Calculated properties

Within PBE, a neutral titanium vacancy in Ti₂CSn MAX phase [P6₃/mmc, hexagonal] (vs. pure elements, 32 atoms/cell) is found to have an E_f of 3.76 eV.
Within revPBE+D3(BJ), K₃ZnHg₂Sb₃ [R32, rhombohedral] is found to have a computed band gap of 0.00 eV.
Within LDA, a (100) slab of MnFeNi₂ [I-4m2, tetragonal] (3.6-Å-thick slab) is found to have a magnetic moment per atom of 2.16 μB/atom.
A neutral nitrogen vacancy (site 2 of 8) in GeSi₂N₄ [Pm, monoclinic] (28-site supercell) was studied in PBE0 (remark: doubtful: the moment doesn't fit the electron count, so bands are partly filled on this k-mesh), where its computed widest gap in the density of states around EF equals 1.549 eV, its computed ε(lowest unoccupied) − ε(highest occupied) equals 0.000 eV, its cell spin magnetic moment equals 0.750 μ_B and its highest spin magnetic moment among all atomic sites equals 0.155 μ_B.
Within PBEsol, Co₆Fe₄NiPt [Fmm2, orthorhombic] is found to have a DOS within ~0.4 eV of EF of 1.162 states/eV per atom, a spin polarization around the Fermi energy of -41.55 %, a highest spin magnetic moment among all atomic sites of 2.568 μ_B and a mixing energy relative to Co₃Fe₂Ni and Co₃Fe₂Pt in the Pmm2 structure of -3.832 meV per atom.
Si substituting for N in zinc-blende GaN [F-43m] (1 in 16) was studied in RPBE, where its cell spin magnetic moment equals 0.934 μ_B and its highest spin magnetic moment among all atomic sites equals 0.148 μ_B.
Within PET-OMat-S (machine-learned potential), Ni₃PtGeSi₃ [Pm, monoclinic] is found to have a bulk modulus B0 of 157 GPa.
Within PBE, a (100) slab of Ba₂PdO₃ (ca. 10 Å thick, outermost barium exchanged for calcium) is found to have a computed band gap of 0.00 eV.
When bulk SiO2 (P42/mnm) is measured, the optical gap is 8.75 eV (single crystal, 290 K, optical absorption threshold). Within PBE, the (110) surface of stishovite (SiO2) [P42/mnm] (14.8 Å film) is found to have a computed smallest direct gap of 3.799 eV.
Within r2SCAN, a neutral zirconium vacancy in ZrTiNO [R3m, rhombohedral] (28-site supercell) is found to have an average displacement of first-nearest-neighbor atoms away from the defect site of 0.062 angstrom and a maximum host-atom displacement Δr_max of 0.173 angstrom.
As measured, NaCl (Fm-3m) has a band gap of 8.6 eV (298 K). sodium chloride (NaCl) was studied in PBEsol, where its computed band gap equals 4.99 eV.
Within PET-OMat-S (machine-learned potential), MnFeNi₄Pt₂ [I4/mmm, tetragonal] is found to have a V/N of 12.5 Å3/atom.
A (110) slab of Na₂CdPb [F-43m, cubic] (8.0-Å-thick slab) was studied in r²SCAN+SOC (remark: doubtful: it includes the strain energy of another functional's geometry), where its E_surf equals 0.42 J/m2.
Within PBE+D3(BJ), a (110) slab of Li₂ClBr [P4/mmm, tetragonal] (16.0-Å-thick slab) is found to have an E_vac − E_VBM of 6.87 eV.
A (010) slab of GeSiO₄ [Cmmm, orthorhombic] (15.3-Å-thick slab) was studied in PBEsol, where its E_surf equals 1.17 J/m2.
Within HSE06@PBE, a (11-20) slab of GaAl₂P₃ [P3m1, trigonal] (5.8-Å-thick slab) is found to have an electron affinity of 4.92 eV.
Within optB88-vdW, a substitutional tellurium impurity at the chlorine site in lithium tetrachlorozincate (Li₂ZnCl₄) [I4₁/amd, tetragonal] (substitution level 1/16) (remark: doubtful) is found to have a cell spin magnetic moment of 0.460 μ_B and a highest spin magnetic moment among all atomic sites of 0.336 μ_B.
A (100) slab of InAl₂As₃ [I-4m2, tetragonal] (4.1-Å-thick slab) was studied in PBEsol, where its mean nearest-neighbor separation equals 2.438 angstrom, its slab thickness d between the centres of the outermost atoms equals 3.074 angstrom and its shortest interatomic distance equals 2.392 angstrom.
A neutral titanium antisite on the zirconium site (4-fold site) in Zr₃TiO₈ [I-42m, tetragonal] (24-site supercell) was studied in HSEsol, where its computed widest gap in the density of states around EF equals 4.681 eV and its computed ε(lowest unoccupied) − ε(highest occupied) equals 4.681 eV.
Within PBEsol, a neutral ruthenium vacancy (site 1 of 4) in Ru₂WN₃ [P3m1, trigonal] (vs. pure elements, 48 atoms/cell) is found to have an E_f of 1.43 eV.
Measurements on TiO2 (rutile, P42/mnm) find a mean surface energy of 2.2 J/m² (anhydrous surface). Within LDA, a (001) slab of titanium dioxide(B) (19.0-Å-thick slab) is found to have an E_surf of 0.85 J/m2.
A (010) slab of HfTiSi₄ [Amm2, orthorhombic] (7.2-Å-thick slab) was studied in PBE, where its work function φ equals 4.53 eV.
When Pd (fcc, Fm-3m) is measured, the mean surface energy is 2.1 J/m². Within EAM (force field), a (111) slab of palladium (Pd) (9.1-Å-thick slab) is found to have an E_surf of 1.22 J/m2.
Within PBE+D3, a (11-20) slab of Sr₂CaF₆ [P-3m1, trigonal] (5.9-Å-thick slab) (remark: doubtful: the pseudopotential, basis or grid may have caused an error) is found to have a computed band gap of 5.87 eV.